Simulation summary

Q: What does hybrid DFT (HSE06) give for DyCuOSe [P4/nmm, #129] (-0.75% biaxial strain in the (100) plane)?
A: The maximum local spin moment is 4.918 Bohr magnetons.

Task: estimate the DFT (PBEsol) result for Lu3CP [Cmcm, #63] (remark: without LO-TO splitting).
Answer: highest Γ-point phonon frequency 482 cm⁻¹

Q: What does rSCAN give for CoIn8 [P-62m, #189] (+1.5% biaxial strain in the (0001) plane)?
A: The density of states N(E) averaged over approximately EF ± 0.2 eV is 0.418 states/eV per atom.

Q: What does GLLB-SC give for Al2S3 [Imm2]?
A: The electron effective mass is 0.44 m0.

Q: What does DFT (LDA) give for ZnMoN2 [P-3m1, #164] (remark: doubtful: it includes the strain energy of another functional's geometry)?
A: The E_f is -0.3 eV per atom.

Q: What does HSE06+D3 give for CTe2 [Pbcn, #60] (+2.4% biaxial strain in the (001) plane)?
A: The calculated band gap is 1.8 eV.

Task: estimate the PBEsol+DMFT result for Ti3WAlCo [Amm2, #38].
Answer: largest screened d-shell local moment in the paramagnetic phase 0.615 Bohr magnetons, largest equal-time local magnetic moment of any d shell 1.625 Bohr magnetons and quasi-particle mass in units of the bare band mass 1.478

Task: estimate the r2SCAN+D3(BJ) result for Ti3S2SeTe3 [R3, #146].
Answer: density of states N(E) averaged over approximately EF ± 0.2 eV 0.383 states/eV per atom

Q: What does DFT (PBEsol) give for Ta5C3As2 [R-3m]?
A: The density of states N(E) averaged over approximately EF ± 0.2 eV is 0.382 states/eV per atom.

Q: What does PET-OMAD-S (machine-learned potential) give for Mg2CdHgSe4 [I-42m, #121]?
A: The atomic volume is 27 Å^3/atom.

Task: estimate the MACE-MPA-0 (machine-learned potential) result for BaVNiP2 [I-4m2, #119] (remark: without LO-TO splitting).
Answer: highest Γ-point phonon frequency 301 cm⁻¹

Task: estimate the PET-MAD-S 1.6+D3(BJ) (machine-learned potential) result for SO3 [P6322, #182].
Answer: atomic volume 7 Å^3/atom
Experimentally, SO3 (Pna21) has a volume of 14.34 Å³/atom (diffraction).

Q: What does rev-vdW-DF2 give for Nb3Se2 [I4/mmm, #139] (+1% biaxial strain in the (001) plane)?
A: The atomic volume is 20 Å^3/atom.

Q: What does DFT (r2SCAN) give for Tl2CdTiS4 [I-42m, #121]?
A: The E_f is -0.9 eV per atom.

Task: estimate the HSE06@PBE result for Pb2BiTaO6 [C2/m, #12] (-3% biaxial strain in the (100) plane, other dimensions held).
Answer: calculated band gap 2.5 eV

Task: estimate the hybrid DFT (HSE06) result for GaAl4PAs4 [R3m, #160] (on the lattice of InAl4PAs4).
Answer: calculated band gap 2.0 eV

Task: estimate the DFT (r2SCAN) result for BiAgSeTe [R-3m].
Answer: orientationally averaged effective hole mass (harmonic average) 0.443 m0

Task: estimate the SevenNet-0 (machine-learned potential) result for In2Ga2PSb3 [R-3m, #166].
Answer: lowest zone-center optical phonon frequency (negative if imaginary) 20.29 cm⁻¹

Task: estimate the DFT (r2SCAN) result for Y2ScFe9 [R-3m, #166].
Answer: magnetic moment per atom 1.6 Bohr magnetons per atom

Task: estimate the hybrid DFT (HSE06) result for CuAg2NbS3Te [Cc].
Answer: atomic volume 27 Å^3/atom

Q: What does rev-vdW-DF2 give for NaCl-type LuBi (-1.5% uniaxial strain along [001])?
A: The atomic volume is 30 Å^3/atom.

Q: What does M06-SX give for Nb3TiSi2Sn2 [P-6m2, #187]?
A: The density of states N(E) averaged over approximately EF ± 0.4 eV is 0.345 states/eV per atom.

Q: What does hybrid DFT (HSE06) give for Fe3Pt [P2/m, #10]?
A: The magnetic moment per atom is 2.4 Bohr magnetons per atom.
Measurements on Fe3Pt (Cu3Au (L1_2) type, ordered, Pm-3m) find a saturation moment per atom of 2.2 μB (extrapolated to 0 K, magnetization).

Q: What does DFT (r2SCAN) give for Hg3Zn3Se4Te2 [Cm, #8] (+1.6% biaxial strain in the (100) plane)?
A: The atomic volume is 28 Å^3/atom.